Computed values

At the RPBE level, the (11-20) surface of MnFeSi (No. 156) shows a RPBE adsorption energy of O of -0.63 eV, a RPBE adsorption energy of C of 2.08 eV and a ΔE_C* − ΔE_O* (RPBE) of 2.708 eV. According to r2SCAN+rVV10, the (001) surface of In3SbTe3 (No. 8) (remark: may be polar) has a specific surface energy of 0.49 J/m^2. According to r2SCAN+rVV10, Ba2ZnTeO6 (No. 225) has a net spin moment of 0.00 Bohr magnetons per atom. At the r2SCAN+rVV10 level, copper indium telluride (No. 122) shows a calculated Eg (direct) of 0.46 eV and a calculated band gap with SOC of 0.28 eV. Experiment gives it a band gap of 1.01 eV (chalcopyrite) and a band gap of 0.98 eV.